Computed values

LDA gives KZnSb [P6_3/mmc, hexagonal] a volume of 29 Å³/atom. In experiments on KZnSb (P63/mmc), the volume is 31.24 Å³/atom (diffraction).